[HSE06 hybrid DFT] TlO₄Cl (space group F4̄3m, No. 216): calculated direct gap Eg,dir = 6.290 eV
[DFT (PBE)] CoNi₄Si₁₀ (space group R3̄m, No. 166), -1% uniaxial strain along [0001]: ⟨ε⊥⟩ = 0.250 %
[r2SCAN+D3(BJ)] ordered Sb₂S₁.₅Se₁.₅ (space group P2₁/m, No. 11), +0.5% biaxial strain in the (001) plane: directionally averaged hole effective mass (harmonic mean) = 0.858 m₀, strain energy per atom = 0.266 meV/atom, average in-plane stress (tensile positive) = 0.370 GPa
[DFT (PBEsol)] cubic niobium nitride, on the lattice of ZrN: density of states within about 0.2 eV of the Fermi energy = 0.530 states/eV per atom, mean carrier speed at the Fermi energy = 7.591 10⁵ m/s, G_VRH = 100.9 GPa, VRH Young's modulus = 258.0 GPa, elastic stiffness constant C11 = 406.3 GPa, elastic stiffness constant C12 = 88.46 GPa [experiment: unstrained NbN (Fm-3m): shear modulus = 165 GPa (Voigt average of elastic constants measured by neutron scattering), Young's modulus = 400 GPa (sound velocity), C11 = 608 GPa (295 K, neutron scattering), C12 = 134 GPa (295 K, neutron scattering)]
[DFT (PBE)] Ba₂LaFeO₆ (space group Fm3̄m, No. 225): conduction-band effective mass = 1.05 m₀
[DFT (PBE)] B2 YZn (space group Pm-3m): density of states within about 0.2 eV of the Fermi energy = 1.123 states/eV per atom, mean carrier speed at the Fermi energy = 3.071 10⁵ m/s
[PET-OMat-S (machine-learned potential)] silver iodide (space group F4̄3m, No. 216), started as I-4m2: volume = 36.4 Å³ per atom [experiment: volume = 34.31 Å³/atom (diffraction)]
[DFT (PBE)] AuBi₃ (space group P4/mmm, No. 123), at 4 GPa: density of states within about 0.2 eV of the Fermi energy = 0.446 states/eV per atom, mean carrier speed at the Fermi energy = 11.25 10⁵ m/s